compound & space group & case & method & remark & result & experiment \\
\hline
cubic LaCu4In & No. 216 & - & MS-PBEl & doubtful: it includes the strain energy of another functional's geometry & E_f -0.23 eV/atom & - \\
cubic MnCoNiZn & No. 216 & - & MS-PBEl & - & average volume per atom 11.6 Å3/atom & - \\
orthorhombic InGaO3 & No. 36 & - & DD-r2SCANH & - & calculated E_gap 4.45 eV & InGaO3 (β-Ga2O3 type, C2/m): band gap = 3.3 eV (approximate) \\
cubic ZrN & - & (111) in-plane biaxial strain of +1.5% & DFT (PBEsol) & - & basal-plane ρλ 6.711 10⁻¹⁶ Ω m²; product of resistivity and electron mean free path along the c direction 6.739 10⁻¹⁶ Ω m²; energy difference ΔE with respect to the unstrained lattice 6.795 meV/atom; average of the two in-plane principal stresses (tension taken as positive) 6.258 GPa & - \\
monoclinic Ba3Mg2CdO6 & No. 5 & - & DFT (r2SCAN) & - & E_f -2.54 eV/atom & - \\
tetragonal LaCo2PbSi & No. 107 & - & PET-OMat-S (machine-learned potential) & - & E_f -0.35 eV/atom & - \\
orthorhombic YTiNO2 & No. 24 & - & MACE-MPA-0 (machine-learned potential) & without LO-TO splitting & highest Γ-point phonon frequency 803 cm^-1 & - \\
Zn2CdGe3As6 & C2 & - & PET-MAD-S 1.6 (machine-learned potential) & - & E_f -0.16 eV/atom & - \\
MgCdS2 & P3m1 & -3% uniaxial strain along [1-100], other dimensions held & CHGNet 0.3.0+D3(BJ) (machine-learned potential) & - & lowest zone-center optical phonon frequency (negative if imaginary) 29.83 cm^-1 & - \\
orthorhombic SrZn & No. 63 & keeping the SrAl lattice & DFT (PBEsol) & - & density of states N(E) averaged over approximately E_F ± 0.2 eV 0.935 states/eV per atom; average band velocity magnitude at E_F 3.606 10⁵ m/s; intraband plasma frequency ω_p (isotropic average) 4.178 eV; product of resistivity and electron mean free path, averaged over directions 14.68 10⁻¹⁶ Ω m² & - \\
ottemannite (Sn2S3) & - & - & PBEsol0 & without LO-TO splitting & highest Γ-point phonon frequency 334 cm^-1 & - \\
LaRuGe3 & I4mm & - & hybrid DFT (HSE06) & - & average volume per atom 19.7 Å3/atom & - \\
cubic CoMo & No. 221 & - & hybrid DFT (HSE06) & not the ground state; without LO-TO splitting & highest Γ-point phonon frequency 258 cm^-1 & - \\
orthorhombic Pd3InSn2 & No. 65 & - & DFT (PBEsol) & - & average volume per atom 20.0 Å3/atom & - \\
rhombohedral MgBi2HfO6 & No. 146 & sheared by +1.5% between the [11-20] and [0001] axes & DFT (r2SCAN) & - & energy difference ΔE with respect to the unstrained lattice 0.340 meV/atom; shear stress component 0.540 GPa & - \\
TiCoGe & P-62m & +3.6% biaxial strain in the (0001) plane & DFT (PBEsol) & - & spin polarisation near the Fermi level 2.90 %; max. atomic spin moment m_s 0.481 μ_B; energy difference ΔE with respect to the unstrained lattice 18.83 meV/atom; average of the two in-plane principal stresses (tension taken as positive) 6.012 GPa & - \\
ThCr2Si2-type SrCo2Si2 & - & (001) in-plane biaxial strain of -1% & MACE-MPA-0 (machine-learned potential) & - & lowest zone-center optical phonon frequency (negative if imaginary) 144.2 cm^-1 & - \\
cubic Ca3PBr3 & No. 221 & uniaxially strained by -1% along [001] & DFT (PBEsol) & - & average volume per atom 27.7 Å3/atom & - \\
Ru3Ni3Ge2Si & P-62m & - & SCAN & doubtful: it includes the strain energy of another functional's geometry & E_f -0.37 eV/atom & - \\
orthorhombic LaZnGa & No. 46 & - & HISS & - & calculated E_gap 0.00 eV & - \\
cubic BaPbO3 & - & - & DFT (PBEsol) & - & average volume per atom 15.7 Å3/atom & BaPbO3 (C2/m): volume = 15.47 Å³/atom (diffraction) \\
trigonal ScInAlN3 & No. 156 & - & DFT (PBEsol) & - & calculated smallest valence-to-conduction band gap at the same k-point 2.181 eV & - \\
monoclinic Ti2Mo2C3 & No. 12 & - & DFT (PBEsol) & without LO-TO splitting & highest Γ-point phonon frequency 732 cm^-1 & - \\
tetragonal AgCuIn & No. 107 & -4.5% (100) biaxial strain, out-of-plane dimension fixed & DFT (PBEsol) & - & calculated E_gap 0.00 eV & - \\
tetragonal Ga4As2PSb & No. 82 & - & PET-OMat-S (machine-learned potential) & - & modulus of rigidity (Hill average) 38.25 GPa; VRH Young's modulus 94.01 GPa; highest zone-center phonon frequency of the computed cell 317.6 cm^-1; mixing energy relative to Ga4P3Sb and Ga4As3Sb in the I-42m structure 4.446 meV/atom; polycrystalline Poisson's ratio ν (Hill average) 0.229; calculated Vickers hardness (empirical relation) 5.775 GPa & - \\
tetragonal YbPd2Si2 & No. 139 & - & hybrid DFT (HSE06) & - & average volume per atom 17.3 Å3/atom & - \\
AgHgAlTe3 & Cm & - & PBEsol+SOC & - & calculated E_gap 0.00 eV & - \\
rhombohedral SiP & No. 160 & - & rVV10 & - & average volume per atom 21.0 Å3/atom & SiP (Cmc21): volume = 20.64 Å³/atom (293 K, diffraction) \\
2H-WS2 & - & (0001) in-plane biaxial strain of -0.75% & vdW-DF3-opt2 & - & average volume per atom 17.7 Å3/atom & unstrained WS2 (P63/mmc): volume = 17.68 Å³/atom (diffraction) \\
hexagonal HfNiSn & No. 194 & - & hybrid DFT (HSE06) & - & calculated E_gap 0.00 eV & HfNiSn (F-43m): band gap = 0.49 eV (roughly, above 200 K, from the activation of conduction, on a single crystal) \\
Zn2SiO4-II & - & at a pressure of 9 GPa & DFT (r2SCAN) & without LO-TO splitting & highest Γ-point phonon frequency 974 cm^-1 & - \\
orthorhombic CaSnSSe & No. 25 & - & hybrid DFT (HSE06) & - & E_f -1.31 eV/atom & - \\